Calculated properties

Q: What does r2SCAN+rVV10 give for BiInOF4 (P21/c)?
A: The calculated minimum vertical gap between the valence and conduction bands is 2.75 eV.

Task: estimate the DFT (r2SCAN) result for YZnAsO (R-3m).
Answer: modulus of rigidity 54 GPa and Young modulus 138 GPa

Task: estimate the r2SCAN+U result for R-phase bismuth ferrite.
Answer: volume per atom 12.5 Å3/atom
In the lab, it shows a volume of 12.46 Å³/atom (298 K, diffraction).

Task: estimate the r2SCAN+rVV10, averaged at 300 K result for tetragonal Ag3InF6 (silver indium fluoride) (P4_2/mcm, No. 132).
Answer: average hole effective mass 3.36 mₑ

Q: What does HSE06+D3 give for orthorhombic BeHfTe3 (beryllium hafnium telluride) (Cmc2_1, No. 36)?
A: The volume per atom is 26.4 Å3/atom.

Q: What does r2SCAN+rVV10 give for tetragonal BaInSe (barium indium selenide) (P4/nmm, No. 129)?
A: The volume per atom is 33.6 Å3/atom.

Task: estimate the r2SCAN+rVV10 result for the (0001) surface plane of rhombohedral BaThAl intermetallic (R-3m, No. 166).
Answer: work function Φ 2.87 eV

Q: What does DFT (r2SCAN) give for orthorhombic Ag2S (silver sulfide) (P2_12_12_1, No. 19)?
A: The magnetic moment is 0.00 μB/atom.

Q: What does r2SCAN+rVV10 give for Bi7Se11 (P-3m1)?
A: The modulus of rigidity is 15 GPa and the Young modulus is 40 GPa.

Task: estimate the r2SCAN+rVV10 result for the (001) surface plane of tetragonal TaNi5Te2 (tantalum nickel telluride) (I4/mmm, No. 139) (spin-unpolarized).
Answer: surface energy 0.28 J/m^2

Task: estimate the DFT (r2SCAN) result for Sr2Lu4Si9CN16 (Cm).
Answer: ρ 5.74 g/cm³, formation energy ΔE_cp relative to the most competing phases 50 meV per atom and cohesive energy (E_coh) 6.04 eV per atom

Q: What does DFT (r2SCAN) give for the (001) surface of Ba3O2(O2) (P4/nmm)?
A: The E_ad for H2O adsorption is -0.51 eV.

Task: estimate the r2SCAN, against HSE06's band edges result for the H_i defect in beta-silicon triboride.
Answer: donor ionization energy 0.51 eV, defect acceptor level above the valence band edge 1.67 eV, distance of the deepest charge transition level from the closer band edge 0.51 eV and H⁺ interstitial formation energy at the valence band edge 0.32 eV

Task: estimate the DFT (r2SCAN) result for C15 ScNi2(100) surface (spin-unpolarized).
Answer: work function Φ 3.69 eV

Q: What does hybrid DFT (HSE06) give for Al2Se3 (Cc)?
A: The magnetic moment is 0.00 μB/atom.

Q: What does r2SCAN+U give for triclinic GdZn7Ni12O31N (P1, No. 1)?
A: The formation energy is -1.06 eV per atom.

Task: estimate the DFT (r2SCAN) result for monoclinic Na2ZnTiO4 (sodium zinc titanium oxide) (Pc, No. 7).
Answer: volume per atom 13.7 Å3/atom

Q: What does DFT (r2SCAN) give for cubic Co3RuAl4 intermetallic (Im-3m, No. 229)?
A: The bulk modulus is 205 GPa.

Task: estimate the r2SCAN+rVV10 result for RbSnSb (P63mc).
Answer: modulus of rigidity 15 GPa and Young modulus 38 GPa

Task: estimate the DFT (r2SCAN) result for tetragonal Ge2TeS3 (I-4, No. 82).
Answer: formation energy -0.28 eV per atom

Q: What does DFT (r2SCAN) give for the V_Ge^{×} defect in trigonal Ga2Ge2AsTe (P-3m1, No. 164)?
A: The change in total supercell magnetisation on introducing a vacancy is 0.00 μB.

Task: estimate the r2SCAN+rVV10 result for tetragonal Li2AgAsS4 (I-4, No. 82).
Answer: ρ 3.22 g/cm³, formation energy ΔE_cp relative to the most competing phases 17 meV per atom and cohesive energy (E_coh) 3.39 eV per atom

Q: What does DFT (r2SCAN) give for monoclinic CsV4O8 (cesium vanadium oxide) (Cm, No. 8)?
A: The ρ is 3.73 g/cm³, the formation energy ΔE_cp relative to the most competing phases is 91 meV per atom and the cohesive energy (E_coh) is 5.78 eV per atom.

Task: estimate the r2SCAN+rVV10 result for orthorhombic Cs5BiWO3 (cesium bismuth tungsten oxide) (Cmc2_1, No. 36).
Answer: ρ 4.41 g/cm³, formation energy ΔE_cp relative to the most competing phases 172 meV per atom, cohesive energy (E_coh) 3.66 eV per atom and density of states at the Fermi energy 0.24 per eV per atom